DFT results

According to r2SCAN+rVV10, SrLu2Po4 (P2/m) has an energy of formation of -1.34 eV/atom.
At the DFT-r2SCAN level, the Rh-Au-Zn compound RhAuZn2 (P4/mmm) shows an energy of formation of -0.38 eV/atom.
According to r2SCAN+rVV10, PbGeS2 (Pmc21) has an energy of formation of -0.48 eV/atom.
According to DFT-r2SCAN, K3LuSi2O7 (P63/mmc) has an energy of formation of -2.94 eV/atom.
According to DFT-r2SCAN, LiCoP (P4/nmm) has an energy of formation of -0.65 eV/atom.
At the r2SCAN+rVV10 level, strontium zinc chloride (SrZnCl4) (I41/a) shows an energy of formation of -2.19 eV/atom.
According to DFT-r2SCAN, potassium sodium silver oxide (KNa2AgO2) (Pnnm) has an energy of formation of -1.12 eV/atom.
According to r2SCAN+rVV10, potassium lutetium telluride (KLu2Te6) (P4mm) has an energy of formation of -1.02 eV/atom.
According to r2SCAN+rVV10, bismuth thorium telluride (BiThTe) (Immm) has an energy of formation of -1.07 eV/atom.
At the DFT-r2SCAN level, the Ti-Os compound Ti3Os (Fm-3m) shows an energy of formation of -0.42 eV/atom.
At the r2SCAN+rVV10 level, the Li-Au-Bi compound Li2AuBi (F-43m) shows an energy of formation of -0.45 eV/atom.
At the r2SCAN+rVV10 level, ruthenium osmium germanide (RuOsGe3) (P-4c2) shows an energy of formation of -0.20 eV/atom.
At the DFT-r2SCAN level, beryllium aluminum carbide (BeAl2C2) (P63/mmc) shows an energy of formation of -0.11 eV/atom.
At the DFT-PBEsol level, the Ni-Zn compound NiZn (Pmma) shows an energy of formation of -0.26 eV/atom.
At the DFT-r2SCAN level, Mo2Ga2C (P63/mmc) shows an energy of formation of -0.15 eV/atom.
According to DFT-r2SCAN, the Ca-Mg-Ga compound CaMgGa (P-62m) has an energy of formation of -0.39 eV/atom.
At the DFT-PBE level, Fe8N (I4/mmm) shows an energy of formation of -0.03 eV/atom. When Fe8N (phase not stated) is measured, the formation enthalpy is -11.286 kJ/mol (298 K).
At the DFT-r2SCAN level, thallium silver titanium telluride (TlAgTiTe3) (P21/m) shows an energy of formation of -0.54 eV/atom.
According to r2SCAN+rVV10, Rb2GeOS2 (C2/m) has an energy of formation of -1.41 eV/atom.
According to r2SCAN+rVV10, strontium zinc arsenide (Sr2ZnAs2) (Pmmn) has an energy of formation of -1.15 eV/atom.
At the DFT-r2SCAN level, cadmium hydride (CdH) (Fm-3m) shows an energy of formation of 0.62 eV/atom.
At the DFT-r2SCAN level, CsRb2SbO3 (P213) shows an energy of formation of -1.65 eV/atom.
At the r2SCAN+rVV10 level, silver cadmium scandium iodide (AgCdScI6) (P1) shows an energy of formation of -0.91 eV/atom.
According to DFT-PBE, the Zr-Ni-Be compound ZrNi4Be8 (I4/mmm) has an energy of formation of -0.32 eV/atom.
At the DFT-r2SCAN level, lithium tungsten oxide (Li2WO4) (I-42m) shows an energy of formation of -2.36 eV/atom. Measurements on Li2WO4 (hexagonal, R-3) find a formation enthalpy of -1603.7 kJ/mol (298 K).
According to r2SCAN+rVV10, Na2H(OH) (Pmmn) has an energy of formation of -0.96 eV/atom.
At the DFT-r2SCAN level, lead phosphide (PbP) (I4mm) shows an energy of formation of 0.12 eV/atom.
According to r2SCAN+rVV10, sodium antimonide (Na5Sb4) (I4/mmm) has an energy of formation of -0.36 eV/atom.
At the r2SCAN+D4 level, alpha-MoO3·H2O shows an energy of formation of -1.63 eV/atom. Measurements on it find a formation enthalpy of -250 kcal/mol for H2MoO4 (white, 298 K).
According to r2SCAN+rVV10, mercury germanide (Hg3Ge) (R-3m) has an energy of formation of 0.13 eV/atom.
At the DFT-r2SCAN level, silver bromide (AgBr) (P63/mmc) shows an energy of formation of -0.40 eV/atom. When AgBr (Fm-3m) is measured, the formation enthalpy is -100 kJ/mol (at 298 K, from a thermochemical table).
According to DFT-HSE06, RbNbSe2 (P63/mmc) has an energy of formation of -1.09 eV/atom.